1. SrPbRu2O6 [I-42m, tetragonal]: DFT-PBEsol net magnetic moment 0.29 μB/atom
2. 2H-SnS2 [P-3m1], under +1.6% of biaxial strain in the (0001) plane: DFT (LDA) calculated widest gap near the Fermi level 0.844 eV, calculated gap between filled and empty levels 0.844 eV; vs measured: unstrained SnS2 (P-3m1): band gap = 2.29 eV (300 K, piezoreflectance)